DFT results

crystal	space group	case	experiment	theory	remark	result
Tl2SnCl6	Fm-3m, No. 225	-	-	WC	-	conduction-band effective mass 0.47 m0
ordered Hf0.5Ti0.5O2	P4/nbm, No. 125	initial symmetry P4/nbm	-	GW (G₀W₀@PBE)	-	theoretical direct band gap 4.838 eV
CuGe2Sn3O6	P4mm	-	-	PBE	-	theoretical band gap Eg 0.00 eV
YScAuGa	P-43m	at 6 GPa	-	PBEsol	-	theoretical band gap Eg 0.00 eV
ordered Sn0.6Si0.4	Cm, No. 8	-	-	r2SCAN	doubtful	conduction-band effective mass 0.14 m0
MgCuAl4O8	F-43m, No. 216	-	-	SevenNet-l3i5 (machine-learned potential)	-	bulk modulus B0 194 GPa
MnP-type PtSi	-	-	formation enthalpy = -120 kJ/mol (298.15 K)	r2SCAN	-	formation energy -0.69 eV atom⁻¹
ZrSiN2O	Cc, No. 9	-	-	PBEsol	-	mean atomic volume 15.3 A^3/atom